| Compound | Space group | Case | Functional | Remark | Result | experiment |
|---|---|---|---|---|---|---|
| Nb10Si7 | P-31m | neutral Nb interstitial, 34-atom cell | r2SCAN | doubtful: the average over energy may be far from the value at the Fermi level itself, and can even change the other way | density of states N(E) averaged over approximately EF ± 0.4 eV 0.478 states/eV per atom | - |
| hexagonal gadolinium(III) oxide | - | sodium atom occupying a gadolinium lattice site (Na(Gd)), 8.33% Na-doped | r2SCAN | - | calculated widest band gap in the vicinity of the Fermi level 4.053 eV; calculated energy gap between occupied and unoccupied states 0.000 eV | undoped Gd2O3 (bixbyite, Ia-3): band gap = 5.3 eV |
| rhombohedral K2SnTeO6 | #146 | - | DSH | - | calculated widest band gap in the vicinity of the Fermi level 6.428 eV; calculated energy gap between occupied and unoccupied states 6.428 eV | - |
| monoclinic FePdNi4 | #12 | (110) slab, thickness t = 6.4 Å | HSE06 | doubtful: it includes the strain energy of another functional's geometry | surface energy σ 1.79 J m-2 | - |
| monoclinic Ca2SnGeSe4 | #10 | neutral selenium vacancy (V(Se)) (next to 3 Ca, 1 Ge and 2 Sn), supercell size: 32 atoms, reference: pure elements | HSE06 | doubtful: it includes the strain energy of another functional's geometry | E_form 2.85 eV | - |
| hexagonal Mg3Y3IrPt2 | #189 | (10-10) slab, thickness t = 6.3 Å | HISS | doubtful: it includes the strain energy of another functional's geometry | surface energy σ 1.24 J m-2 | - |
| tetragonal Mg2Hf2Zr | #139 | neutral magnesium vacancy (V(Mg)), supercell size: 25 atoms, reference: pure elements | PET-MAD-S 1.6 (machine-learned potential) | - | E_form 1.46 eV | - |
| CuIn2Se3Cl | Cm | (010) surface, 10.2 Å film | SevenNet-l3i5 (machine-learned potential) | - | surface energy σ 0.33 J m-2 | - |
| Au2Ag8Zn | - | (001) film, about 12 Å thick (on the ordered crystal's own axes), with Mg for the outermost Ag | HSE06 | - | calculated band gap Eg 0.00 eV | - |
| Zn2SiO4-V | Imma | Ge substituting for Si, 1 in 4 | SevenNet-0 (machine-learned potential) | - | energy of substitution 3.05 eV | - |
| RhTeCl | C2/m | sheet, 3 layers | LDA | - | calculated band gap Eg 0.70 eV | bulk RhTeCl (C2/m): band gap = 0.7 eV (295 K, transmission EELS excitation onset) |
| monoclinic Rb2CdZn2S4 | #12 | (010) slab, thickness t = 3.9 Å | LDA | - | calculated band gap Eg 2.66 eV | - |